Calculated properties

PBEsol+D3(BJ) run on C16H24Cl2N2O4 (space group P-1, no. 2) finished: computed band gap = 1.58 eV
TPSSh run on beta-Li3PO4, -3% uniaxial strain along [100], other dimensions held finished: computed direct band gap = 7.540 eV [measured: unstrained Li3PO4 (Pnma): optical gap 8.16 eV (single crystal, 293 K, optical absorption edge at K = 100 cm-1)]
SevenNet-0 (machine-learned potential) run on K2NaUI6 (space group Fm-3m) finished: heat of formation = -1.29 eV atom⁻¹
HSE06 run on BaCa3S4 (space group Cmmm, no. 65) finished: heat of formation = -2.24 eV atom⁻¹
r2SCAN run on TaS2 (space group P42/mnm) finished: mean atomic volume = 20.1 Å³/atom [measured: TaS2 (Fmm2): volume 35.06 Å³/atom (diffraction)]
HISS+SOC run on Ag2NiAu (space group P4/mmm), at 1.5 GPa finished: computed band gap = 0.00 eV
r2SCAN run on BaBi2ZrO6 (space group R3, no. 146) finished: heat of formation = -2.35 eV atom⁻¹
r2SCAN run on Pd7In (space group I4/mmm), at 2.5 GPa finished: cell length a = 3.933 Å, cell length c = 15.80 Å, volumetric mass density = 11.68 g/cm³, avg. NN distance rNN = 2.770 Å, minimum first-shell distance around In = 2.781 Å, longest In–X distance (X = first-shell neighbor) = 2.803 Å
LDA run on CeSi2 (space group I4_1/amd, no. 141) (remark: doubtful: the average over energy may be far from the value at the Fermi level itself, and can even change the other way) finished: density of states within about 0.4 eV of the Fermi energy = 2.073 states/eV per atom
rVV10 run on NbMoSe4 (space group Pmmn, no. 59) finished: incompressibility = 48 GPa
rVV10 run on C6H6Br2N2O (space group P-1) finished: mean atomic volume = 11.8 Å³/atom
SevenNet-l3i5 (machine-learned potential) run on Al5Sb3Se3 (space group Pmm2) finished: heat of formation = -0.44 eV atom⁻¹